r²SCAN gives ZrRe2 (P63/mmc) a calculated band gap of 0.00 eV. Measurements on it find a band gap of 0 eV (a metal, no gap).
r2SCAN+rVV10 predicts that RbRe2O2F9 (P2/c) has a mean atomic spin moment of rhenium including its induced spin density of 1 Bohr magnetons.
HSE06 gives C12H13CuN3O6 (P-1) a maximum absolute site-projected moment within Cu spheres of 0.74 Bohr magnetons.
r²SCAN predicts that Ta$_3$Zn (P4/mmm) has a product of resistivity and electron mean free path along the least favourable axis of 12.2 ×10⁻¹⁶ Ω m².